Calculated properties

Task: estimate the MS-PBEl result for orthorhombic Nb3Si2Ti3 in Pmm2 (SL with (m, n) = (1, 1)).
Answer: cell volume per atom 16.2 A^3/atom

Task: estimate the EAM (force field) result for monoclinic AgCoCu4Ta2 in P2_1/m (SL with (m, n) = (2, 2)).
Answer: cell volume per atom 13.7 A^3/atom

When GeO2 (P42/mnm) is measured, the volume is 9.23 Å³/atom (diffraction).
Q: What does HSE give for α-cristobalite GeO2?
A: The cell volume per atom is 15.6 A^3/atom.

Task: estimate the HSE result for Pb3SnSe4 in C2/m.
Answer: cell volume per atom 28.8 A^3/atom